Simulation summary

Crystal & Symmetry & Case & Functional & Remark & Mean atomic volume [A^3/atom] & experiment \\
\hline
Ca$_{2}$SOCl$_{2}$ & C2, monoclinic & - & rev-vdW-DF2 & - & 22.5 & - \\
Ba$_{2}$CdSeO$_{6}$ & Fm-3m, cubic & - & DFT-HSE06 & - & 13.6 & - \\
BaAl$_{4}$S$_{7}$ & C2/c, monoclinic & - & DFT-r2SCAN & - & 25.2 & BaAl4S7 (Pmn21): volume 22.61 Å³/atom (293 K, diffraction) \\
C$_{15}$H$_{10}$O$_{2}$ & P-1, triclinic & - & r2SCAN+D3(BJ) & doubtful: the cell isn't fully relaxed & 9.2 & volume 9.78 Å³/atom (296 K, diffraction) \\
Ti8V & I4/mmm & - & PET-OMat-S (machine-learned potential) & - & 16.9 & - \\
Mg$_{5}$SnSe$_{4}$Te$_{2}$ & Pmm2, orthorhombic & - & DFT-PBEsol & - & 23.7 & - \\
GeBi6Te10 & R-3m & -2.4% biaxial strain in the (0001) plane & rev-vdW-DF2 & - & 33.1 & - \\
NiAu$_{8}$ & I4/mmm, tetragonal & -1% uniaxial strain parallel to [100] & DFT-r2SCAN & - & 16.8 & - \\